Computed values

Calculations on tetragonal CuMnVSe₄ (copper manganese vanadium selenide) in P4₁22, no. 91 with r2SCAN+rVV10 yield a net magnetization of 0.7 μB per atom. Calculations on cubic La₂Re₃O₉ (lanthanum rhenium oxide) in I23, no. 197 with DFT-HSE06 yield a calculated Eg^dir of 2.00 eV, a calculated density of 8.78 g/cm³ and a decomposition energy ΔEd (compound minus competing phases) of 28 meV/atom. With r2SCAN+U, we obtain for monoclinic La₂NiO₅ (lanthanum nickel oxide) in P2₁, no. 4 a calculated density of 6.55 g/cm³, a decomposition energy ΔEd (compound minus competing phases) of 68 meV/atom and a DOS(EF) of 0.22 per eV per atom. Calculations on orthorhombic YPtGe (yttrium platinum germanide) in Pnma, no. 62 with DFT (LDA) yield a net magnetization of 0.0 μB per atom. Calculations on orthorhombic Ir₂O₂F₃ in Imm2, no. 44 with DFT-r2SCAN (remark: the magnetic order is undecided) yield a net magnetization of 0.1 μB per atom. Calculations on monoclinic RhHfO₂(BO₃) in Cc, no. 9 with DFT-r2SCAN yield a calculated density of 7.42 g/cm³, a decomposition energy ΔEd (compound minus competing phases) of 68 meV/atom and an E_coh of 6.48 eV per atom. With DFT-r2SCAN, we obtain for Y2TaO5 in C2/m a calculated Eg^dir of 1.36 eV. With r2SCAN+rVV10, we obtain for orthorhombic VNi₃P₃ (vanadium nickel phosphide) in Pnma, no. 62 a calculated VBM–CBM gap of 0.0 eV. With DFT-r2SCAN, we obtain for orthorhombic Ca-Ru compound Ca₃Ru in Pnma, no. 62 a formation energy from the elements of 0.1 eV per atom. With DFT-r2SCAN, we obtain for orthorhombic strontium acetylide in Pmna, no. 53 a V/N of 17 A^3/atom. Experiment gives SrC2 (I4/mmm) a volume of 19.09 Å³/atom (diffraction). Calculations on hexagonal BiScO₂ (bismuth scandium oxide) in P6₃/mmc, no. 194 with r2SCAN+rVV10 yield a net magnetization of 0.0 μB per atom. With DFT-r2SCAN, we obtain for orthorhombic Mn₄Si₃ (manganese silicide) in I222, no. 23 a maximum magnetic moment on an individual atom of 3.27 μ_B, a μ0M of 1.40 T, a modulus of the electron spin polarization P(EF) of 37 % and an energy of the lowest non-ferromagnetic order relative to the ferromagnetic state of 9 meV per magnetic atom.